{"formula": "olivine-type Mn2SiS4", "xc": "r²SCAN", "bulk modulus [GPa]": 61}
{"formula": "NaCl-type SnTe", "xc": "r²SCAN+rVV10", "bulk modulus [GPa]": 47, "lab value": "bulk modulus = 37.8 GPa (isotropic average of measured elastic constants)"}
{"formula": "Rb2BaC2O6", "sg": "R-3m, No. 166", "xc": "r²SCAN", "bulk modulus [GPa]": 41}
{"formula": "intermetallic Mn6Fe7", "sg": "R-3m, No. 166", "xc": "r²SCAN", "bulk modulus [GPa]": 118}
{"formula": "intermetallic Ta2Ni2Be15", "sg": "R-3m, No. 166", "xc": "r²SCAN", "bulk modulus [GPa]": 163}
{"formula": "FeIr", "sg": "Pm-3m", "xc": "r²SCAN", "bulk modulus [GPa]": 258}
{"formula": "CaCo2Si2", "sg": "I4/mmm", "xc": "r²SCAN", "bulk modulus [GPa]": 120}
{"formula": "VPt4", "sg": "Cmmm", "xc": "r²SCAN", "bulk modulus [GPa]": 254}